Computed values

According to HSE06@PBE, GaAl2PAs2 (space group P3m1) (at 1.5 GPa) has a calculated bandgap of 1.93 eV.

According to DFT (PBE), GaScY$_{2}$N$_{4}$ (space group R3m, No. 160) (at the lattice parameters of Y$_{2}$ScInN$_{4}$) has a calculated bandgap of 0.67 eV.

According to r2SCAN meta-GGA, TiO$_{2}$-II (space group Pbcn, No. 60) has a calculated bandgap of 3.01 eV. When TiO2 (Pbcn) is measured, the band gap is 3.18 eV (powder, nanostructure, valence-loss EELS and UV-VIS diffuse reflectance).

At the HSE06 hybrid DFT level, Pb2SSe (space group R-3m) shows a calculated bandgap of 0.67 eV. When PbS0.5Se0.5 (alloy, Fm-3m) is measured, the band gap is 0.33 eV (300 K).

At the revTPSS level, Nb$_{4}$Ti$_{4}$Si$_{5}$Ge$_{3}$ (space group Pm, No. 6) (+1.5% strain applied along the [100] axis) shows a calculated bandgap of 0.00 eV.

According to DFT-LDA, Zn$_{4}$As$_{2}$S (space group P3m1, No. 156) has a calculated bandgap of 0.00 eV.

According to GW (G₀W₀@PBE), Nb$_{2}$LiNaO$_{6}$ (space group R3, No. 146) has a calculated bandgap of 4.74 eV.

According to HSE06@PBE, MoWS$_{2}$Te$_{2}$ (space group Cm, No. 8) (-0.75% equibiaxial strain in (100)) has a calculated bandgap of 1.40 eV.

According to DFT (PBEsol), InGaScAlO6 (space group R3) has a calculated bandgap of 3.07 eV.

At the SCAN level, TiMo3N4 (space group P2/m) shows a calculated bandgap of 0.00 eV.

At the HSE06@PBE level, K$_{4}$Cl$_{3}$Br (space group Pmmm, No. 47) (+1.2% equibiaxial strain in (010)) shows a calculated bandgap of 6.00 eV.

At the HSE06@PBE level, matlockite-type CaFCl shows a calculated bandgap of 7.40 eV.

At the LAK level, PdNi3 (space group R-3m) (spins ferromagnetic) shows a calculated bandgap of 0.00 eV.

At the DFT (PBE) level, BiLi$_{2}$AsO$_{6}$ (space group P4/m, No. 83) (P = 6 GPa) shows a calculated bandgap of 0.00 eV.

According to mBJ, Hf$_{2}$MgO$_{5}$ (space group Cmcm, No. 63) (+2.25% strain applied along the [001] axis) has a calculated bandgap of 6.65 eV.

At the MS2 level, InBP$_{2}$ (space group P3m1, No. 156) (+3% strain applied along the [0001] axis) shows a calculated bandgap of 0.00 eV.

According to HSE06@PBE, 3R-MoS$_{2}$ (+0.5% equibiaxial strain in (0001)) has a calculated bandgap of 1.22 eV.

At the DFT (PBE) level, B3AlN2Sb2 (space group P3m1) shows a calculated bandgap of 0.00 eV.

At the DFT (PBEsol) level, Sn$_{2}$Zn$_{3}$Cu (space group Pmm2, No. 25) (+1.5% equibiaxial strain in (100), other strain components zero) shows a calculated bandgap of 0.00 eV.

At the B3LYP level, HfSi$_{6}$C$_{7}$ (space group R3m, No. 160) shows a calculated bandgap of 2.16 eV.

According to DFT-LDA, B20 NiSi (space group P2$_{1}$3, No. 198) (-4.5% strain applied along the [111] axis) has a calculated bandgap of 0.00 eV. As measured, unstrained NiSi (Pnma) has a band gap of 0 eV (metallic, no gap).

At the r²SCANh+D4 level, PaCl$_{4}$ (space group I4$_{1}$/amd, No. 141) (at the lattice parameters of PaBr$_{4}$) shows a calculated bandgap of 2.10 eV.

At the DFT-LDA level, SnCa$_{3}$Br$_{8}$ (space group P3m1, No. 156) shows a calculated bandgap of 2.18 eV.

According to HSE06@PBE, AlIn$_{5}$P$_{6}$ (space group P$\bar{4}$m2, No. 115) has a calculated bandgap of 1.43 eV.